Computed values

* Ti₂In [P3̄m1]: r2SCAN volume 18.7 Å³ per atom
* ScCu₄Be [R3m]: r2SCAN volume 12.5 Å³ per atom
* grumiplucite (Bi₂HgS₄) [C2/m]: r2SCAN+rVV10 volume 25.4 Å³ per atom [lab value: volume 25.32 Å³/atom (diffraction)]
* NaGeOsO₆ [P312]: r2SCAN volume 12.5 Å³ per atom
* Cd₃As₂ [Pn3̄m]: r2SCAN+rVV10 volume 25.6 Å³ per atom [lab value: Cd3As2 (I41/acd): volume 25.36 Å³/atom (100 K, diffraction)]
* Zr₅Si₃C [P6₃/mcm]: PBE volume 17.3 Å³ per atom
* K3AlP2 [Ibam]: r2SCAN volume 28.8 Å³ per atom [lab value: K3AlP2 (P-1): volume 29.67 Å³/atom (diffraction)]
* La₂SnS₅ [Pbam]: r2SCAN+rVV10 volume 22.5 Å³ per atom
* CoPt₄SnSe₁₂ [C2/m]: r2SCAN volume 22.5 Å³ per atom
* ThCI [C2/m]: r2SCAN volume 27.9 Å³ per atom
* CaCu5-type YNi₅: PBE volume 13.7 Å³ per atom [lab value: volume 13.58 Å³/atom (diffraction)]
* MoAl [P4/nmm]: r2SCAN volume 15.3 Å³ per atom
* Li4Mn2P3 [C222]: r2SCAN volume 16.2 Å³ per atom
* ReAlSi [I4mm]: PBE volume 13.7 Å³ per atom
* Ti3BiN [Cmcm]: r2SCAN volume 16.0 Å³ per atom
* Cr₃TeBr₇ [P3m1]: r2SCAN+rVV10 volume 26.6 Å³ per atom
* Ac₂NiMnO₆ [R3̄]: B3LYP volume 12.5 Å³ per atom
* PdAg₂Ga₆ [P3̄m1]: r2SCAN volume 18.6 Å³ per atom
* YPt₄Al [Cmmm]: r2SCAN volume 17.5 Å³ per atom
* Ta4HgSe2 [I4/mmm]: r2SCAN+rVV10 volume 20.2 Å³ per atom
* Mg₆CdPb₃ [P3̄m1]: r2SCAN volume 25.7 Å³ per atom
* Rb₂PtS₂ [Immm]: HSEsol volume 25.5 Å³ per atom [lab value: volume 26.33 Å³/atom (diffraction)]
* cubic perovskite SrCoO₃ [Pm3̄m]: r2SCAN+U volume 11.2 Å³ per atom [lab value: volume 11.23 Å³/atom (diffraction)]
* WReAl₂ [P4mm]: r2SCAN volume 14.7 Å³ per atom